Calculated properties

| Crystal | Symmetry | Method | Result | lab value |
|---|---|---|---|---|
| Cs2NaPuAt6 | Fm-3m | HSE06 | calculated electronic band gap 2.53 eV | - |
| Pd5Pu | Cmmm | r²SCAN | total DOS at the Fermi energy calculated with SOC 0.42 per eV per atom | - |
| Li3MnAmN3 | R-3 | r²SCAN | spacing between the uppermost valence band and the next one of like spin 0.11 eV | - |
| TiRb2Br5 | Pmmm | r²SCAN+U+rVV10 | distance to the convex hull 34 meV per atom; ρ 3.61 g cm⁻³ | - |
| RbNaPaBr6 | P-31c | r²SCAN+rVV10 | spacing between the uppermost valence band and the next one of like spin 0.00 eV; absolute VBM↑–VBM↓ separation 2.46 eV | - |
| HgIBr | Cmc21 | r²SCAN with spin–orbit coupling | E_g (r2SCAN+SOC) 2.14 eV | HgIBr (alloy, Cmc21): band gap 2.7 eV (approximate absorption edge from UV-vis diffuse reflectance) |
| PuRhSr2O6 | P2_1/c | r²SCAN | electron DOS mass m_de 7.1 m_e; electron effective density of states (Nc) at 300 K 4.7e+20 per cm³; CB1–CB2 separation within the CBM spin channel 0.00 eV; energy of the opposite-spin conduction band minimum above the CBM 0.81 eV; hole effective mass 3.4 m_e; effective hole mass for density of states calculations 2.5 m_e | - |
| CuZn2SnSe4 | I-42m | r²SCAN+rVV10 | fraction of daylight transmitted by a 10-nm-thick film 67 %; hyperbolic bandwidth 0.28 eV; average imaginary part of the interband relative permittivity (800–2500 nm) 2.1 | - |
| Cd2RbCs2Cl7 | I4/mmm | r²SCAN+rVV10 | calculated electronic band gap 3.18 eV | - |
| InNb(PO4)2 | C2/m | r²SCAN | average Bader volume per In atom 31.1 Å^3; average Bader volume per Nb atom 8.8 Å^3; average Bader volume per P atom 2.9 Å^3; average Bader volume per O atom 16.7 Å^3 | - |
| Ga9Zr2Hf | P4/mmm | r²SCAN | CIE L* 80; a* 5; CIELAB b* -3; C*_ab 6 | - |
| ZnCaSi2O6 | C2/c | r²SCAN | single-crystal elastic constant C44 60.2 GPa; single-crystal elastic constant C55 47.9 GPa; single-crystal elastic constant C66 63.7 GPa; single-crystal elastic constant C15 21.1 GPa; single-crystal elastic constant C25 10.1 GPa; single-crystal elastic constant C35 22.0 GPa | - |
| NbMg2Li3O6 | Fddd | r²SCAN | electron effective mass 1.80 m_e | - |
| AlIrBr6 | C2 | r²SCAN+rVV10 | minimum iridium–bromine bond distance d_min 2.49 Å; minimum aluminum–bromine bond distance d_min 2.50 Å | - |
| Ga4Pt2YCa | Amm2 | r²SCAN | volume per atom 18.6 Å3/atom | - |
| Fr2GeF6 | P-3m1 | r²SCAN shifted to the HSE06 gap with spin–orbit coupling | refractive index for 589 nm light polarised normal to the c axis 1.53; index of refraction along c at a wavelength of 589 nm 1.52 | - |